First-principles data

Formula	Space group	Method	Volume [Å³ per atom]	measured
orthorhombic Ag1 Mn2 Pt1	F222	PBEsol	14.8	-
Mg2Cd3Te5	Imm2	MACE-MPA-0 (machine-learned potential)	35.9	-
tetragonal Ag3 Ni4	I4/mmm	EAM (force field)	14.0	-
cubic Al2 O1 Sc6	Fm-3m	PBEsol	18.6	-
L12 Fe3Ge	-	PBEsol	11.6	Fe3Ge (P63/mmc): volume = 12.21 Å³/atom (diffraction)
monoclinic Ag8 Al3 Ga1	Cm	r²SCAN	16.6	-
cubic H6 K1 Mn1 Na1	F-43m	PBEsol	12.8	-
cubic Ni1 O6 Sb1 Sr2	Fm-3m	optB88-vdW	12.6	-
monoclinic Mo3 Si4 Zr2	P2_1/c	MACE-MPA-0 (machine-learned potential)	15.9	-
monoclinic Hf2 Pt1 S2 Te4	Cm	r2SCAN+D3(BJ)	27.2	-
orthorhombic Hf1 N2 Zr1	Pmmn	r²SCAN	11.8	-
Cd3ZnHgSeTe4	Pm	PET-MAD-S 1.6 (machine-learned potential)	32.6	-